Compound & Space group & Functional & Volume [Å³ per atom] & experimental value \\
\hline
Zr2CoNiGe2 (zirconium cobalt nickel germanide) & Pmc2_1, no. 26 & r2SCAN+rVV10 & 15.3 & - \\
Pt-Pb-Al compound Pt6PbAl & P4/mmm, no. 123 & MACE-MPA-0 (machine-learned potential) & 16.4 & - \\
GaAl4N5 (gallium aluminum nitride) & I-4, no. 82 & DFT-HSE06 & 10.6 & - \\
CdZn3SSeTe2 & Amm2, no. 38 & DFT-PBEsol & 25.7 & - \\
Li2CaAg2As2 & R-3m & DFT-PBEsol & 18.1 & - \\
Au2CuZrTe4 & Fmm2 & r2SCAN+rVV10 & 29.9 & - \\
Ti-Nb compound TiNb & Pm-3m, no. 221 & MACE-MPA-0 (machine-learned potential) & 17.6 & - \\
Ta2V2C3 (tantalum vanadium carbide) & P-1, no. 2 & DFT-r2SCAN & 11.3 & - \\
Cu2AsCl & P3m1, no. 156 & DFT-PBEsol & 16.6 & - \\
AgSbF6 & Fm-3m, no. 225 & SevenNet-0 (machine-learned potential) & 20.9 & AgSbF6 (Ia-3): volume 14.93 Å³/atom (diffraction) \\
LiYPo2 & R-3m & DFT-r2SCAN & 31.2 & - \\
perovskite-type CdGeO3 & - & r2SCAN+D3(BJ)-ATM & 10.2 & CdGeO3 (C2/c): volume 13.41 Å³/atom (diffraction) \\